First-principles data

At the PET-OMat-S (machine-learned potential) level, tungsten titanium silicide (WTiSi2) (Pmc2_1) shows a wavenumber of the lowest-lying optical phonon at the Brillouin zone centre (negative if imaginary) of 100.6 cm^-1.
According to PET-OMat-S (machine-learned potential), gallium aluminum indium oxide (GaAl2InO6) (R3) ([1-100]–[0001] shear strain: +0.75%) has a total energy per atom referenced to zero strain of 0.143 meV per atom and a shear stress σs of 0.612 GPa.
At the GGA-PBEsol level, niobium vanadium oxide (NbVO4) (Cmmm) (remark: not the ground state) shows a formation enthalpy of -2.5 eV/atom.
According to EAM (force field), beta-Zr (Im-3m) (at 1.5 GPa) has a volume per atom of 22 A^3/atom. Experiment gives Zr (Im-3m) at ambient pressure a volume of 23.72 Å³/atom (diffraction).
At the GGA-PBEsol level, Al2GeSiO7 (Cm) shows a density ρ of 3.836 g cm⁻³, an average nearest-neighbor distance ⟨dNN⟩ of 1.704 Å, a cell length a of 6.350 Å, a unit-cell parameter b of 7.835 Å, a cell length c of 4.924 Å and a β angle of the conventional unit cell of 109.6 deg.
According to r²SCAN, Ni3SO6 (R-3) has a max. atomic spin moment ms of 1.650 μ_B.
At the GGA-PBE level, KSbN2O8 (R-3) (under biaxial strain of +3% in the (0001) plane) shows a total energy per atom referenced to zero strain of 7.560 meV per atom and a mean biaxial stress (tension positive) of 3.256 GPa.
According to r²SCAN, intermetallic Ru11Rh (Amm2) (under biaxial strain of +2.4% in the (010) plane) has a d_max from Rh to its first coordination shell of 2.777 Å and a strain component in the direction normal to (010) of -1.360 %.
At the GFN1-xTB (tight binding) level, cobalt nickel silicide (CoNi3Si8) (C2/m) (+2% [010] uniaxial strain, lateral dimensions fixed) shows a total energy per atom referenced to zero strain of 2.829 meV per atom and a uniaxial stress σ (positive in tension) of 2.808 GPa.
According to SevenNet-l3i5 (machine-learned potential), ordered OsGe0.25Si0.75 (R3) (remark: without LO-TO splitting) has a top zone-centre optical mode of 424 cm^-1.
According to GGA-PBEsol, aluminum gallium phosphide (AlGa2P3) (Imm2) has a volume per atom of 20 A^3/atom.
At the PET-OMat-S+D3(BJ) (machine-learned potential) level, ordered GaTe0.5Se0.5 (P-6m2) (under 1 GPa pressure) shows a wavenumber of the lowest-lying optical phonon at the Brillouin zone centre (negative if imaginary) of 22.90 cm^-1.
At the PET-OMAD-S (machine-learned potential) level, intermetallic Pd3La3TlGa2 (P-6) shows a formation enthalpy of -0.7 eV/atom.
According to SevenNet-0 (machine-learned potential), LiBeAs (P4/nmm) (+2.25% biaxial strain in the (110) plane) has a volume per atom of 15 A^3/atom. As measured, unstrained LiBeAs (P4/nmm) has a volume of 14.57 Å³/atom (diffraction).
According to r²SCAN, palladium telluride (PdTe2) (P-3m1) (under 6 GPa pressure) has a volume per atom of 23 A^3/atom. Measurements on PdTe2 (P-3m1) at ambient pressure find a volume of 23.90 Å³/atom (113 K, diffraction).
At the GGA-PBE level, CdAl2O4 (Pnma) shows a formation enthalpy of -2.3 eV/atom. As measured, CdAl2O4 (phase not stated) has a formation enthalpy of -1919 kJ/mol (298 K).
At the GGA-PBEsol level, cesium silver bismuth fluoride (Cs2AgBiF6) (Fm-3m) (remark: doubtful; without LO-TO splitting) shows a top zone-centre optical mode of 437 cm^-1.
At the GGA-PBE level, scandium aluminum oxide (ScAlO3) (R3c) shows a wavenumber of the lowest-lying optical phonon at the Brillouin zone centre (negative if imaginary) of 228.9 cm^-1.
At the r²SCAN level, D023 ZrAl3 (I4/mmm) shows a density ρ of 4.156 g cm⁻³, an average nearest-neighbor distance ⟨dNN⟩ of 2.828 Å, a cell length a of 3.998 Å, a cell length c of 17.21 Å and an avg. NN distance at the Zr site (12 neighbors) of 2.902 Å. Measurements on it find a density of 4.1 g/cm³ (tetragonal) and a = 4.007, c = 17.286 Å (D0_23).
According to GGA-PBEsol, Li3VO4 (Pmn21) has a cell length a of 6.295 Å, a unit-cell parameter b of 5.423 Å, a cell length c of 4.922 Å, a density ρ of 2.683 g cm⁻³, an average nearest-neighbor distance ⟨dNN⟩ of 1.805 Å and a minimum first-shell coordination distance d_min of V of 1.713 Å. Experimentally, Li3VO4 (Pmn21) has a = 6.326, b = 5.446, c = 4.947 Å (diffraction, on the paper's own axes).
According to rev-vdW-DF2, Pb2Ge2SSeTe2 (Pm) (constrained to the Sn2Ge2SSeTe2 lattice) has an average nearest-neighbor distance ⟨dNN⟩ of 2.735 Å and an avg. 1NN shell distance (Pb site) of 3.172 Å.
At the GW (G0W0@LDA) level, BaBrI (P3m1) shows a calculated energy gap of 5.7 eV. When BaBrI (Pnma) is measured, the band gap is 5.58 eV (measured exciton peak).
At the EAM (force field) level, AuAg3 (Cmmm) shows a volume per atom of 17 A^3/atom.
According to HSE06@PBE, lanthanum rhenium oxide (La3ReO8) (Cmcm) ([010]–[100] shear strain: +2.25%) has a calculated energy gap of 3.4 eV.